We ran r2SCAN0 on Rb2Mn3Se4 (Ibam) (remark: not the ground state) and found that its calculated widest gap near the Fermi level is 3.272 eV, its calculated gap between filled and empty levels is 3.272 eV and its largest spin moment on one atom is 4.552 μB. When Au1 In6 Ni2 Pd1 (No. 6) is calculated with r2SCAN, the reflectance at 589 nm is 57.42 %, the refractive index at 589 nm is 3.484, the extinction coefficient at 589 nm is 3.553, the refractive index at 193 nm is 0.940 and the extinction coefficient at 193 nm is 1.972. We ran AM05 on a (001) slab of GeTe<sub>2</sub> (germanium ditelluride) (No. 15) (14.4 Å film) and found that its electron affinity is 4.71 eV. When beryllium substituting for germanium (Be<sub>Ge</sub>) (site 2 of 2) in hexagonal iron germanide (1 in 18) is calculated with r2SCAN, the density of states within about 0.4 eV of the Fermi level is 0.536 states/eV per atom, the spin polarisation near the Fermi level is -5.00 %, the net spin moment of the cell is 39.24 μB and the largest spin moment on one atom is 2.376 μB. When neutral interstitial tin (Sn<sub>i</sub>) in Ag2 Mg2 Sn2 Sr1 (No. 166) (28-atom cell) is calculated with PBEsol, the density of states within about 0.4 eV of the Fermi level is 0.274 states/eV per atom. We ran r2SCAN on tin substituting for silicon (Sn<sub>Si</sub>) (4-fold site) in Ca2 Cu1 Si3 Zn4 (No. 21) (1 in 9) and found that its substitution energy is -0.11 eV. We ran r2SCAN on a neutral chlorine monovacancy (V<sub>Cl</sub>) in Cl6 K1 Ni1 Rh1 (No. 149) (27-atom cell, from the pure elements) (remark: doubtful: it includes the strain energy of another functional's geometry) and found that its formation energy is 2.81 eV. When As1 Ba2 Mg1 Sb1 (No. 36) is calculated with PET-MAD-S 1.6 (machine-learned potential), the volume is 35.1 Å³ per atom. We ran MACE-MPA-0 (machine-learned potential) on Cu2HgSnSe3S (Cm) and found that its shear modulus (Hill average) is 17.83 GPa, its Young's modulus (Hill average) is 47.96 GPa, its highest zone-centre vibration of the computed cell is 275.4 cm⁻¹, its energy of mixing from Cu2HgSnSe4 and Cu2HgSnS4 in the I-42m structure is 0.116 meV/atom, its Poisson's ratio (Hill average) is 0.345 and its longitudinal speed of sound in a polycrystal is 3.533 km/s. We ran MACE-MPA-0 (machine-learned potential) on Al1 Co3 Sc2 (No. 194) (remark: without LO-TO splitting) and found that its highest zone-center phonon is 363 cm⁻¹. We ran r2SCAN on A15 Nb3Al (Pm-3n) and found that its formation energy is -0.23 eV per atom. In experiments on it, the formation enthalpy is -77 kJ/mol (powder, 298 K, Knudsen effusion vapour pressure). When a neutral Zn vacancy in Ba4Mg3Zn (P4/mmm) (32-atom cell, from the pure elements) is calculated with MACE-MPA-0 (machine-learned potential), the formation energy is 0.56 eV. When a neutral germanium monovacancy (V<sub>Ge</sub>) (site 2 of 3) in Ba1 Ge6 (No. 11) (28-atom cell) is calculated with r2SCAN, the mean outward shift of the defect site's first shell of neighbours is -0.219 Å and the largest shift of a host atom is 0.787 Å. We ran HSE06 on a neutral platinum monovacancy (V<sub>Pt</sub>) in Co3 Pt1 (No. 139) (32-atom cell, Co-rich) (remark: doubtful: it includes the strain energy of another functional's geometry) and found that its formation energy is -0.36 eV. When the (100) surface of MgLaPd2Al (P4/nmm) (12.8 Å film) is calculated with HSE06, the density of states within about 0.2 eV of the Fermi level is 0.523 states/eV per atom. We ran WC on Sr2RuH6 (Fm-3m) and found that its volume is 11.9 Å³ per atom. Experimentally, Sr2RuH6 (Fm-3m) has a volume of 12.19 Å³/atom (diffraction).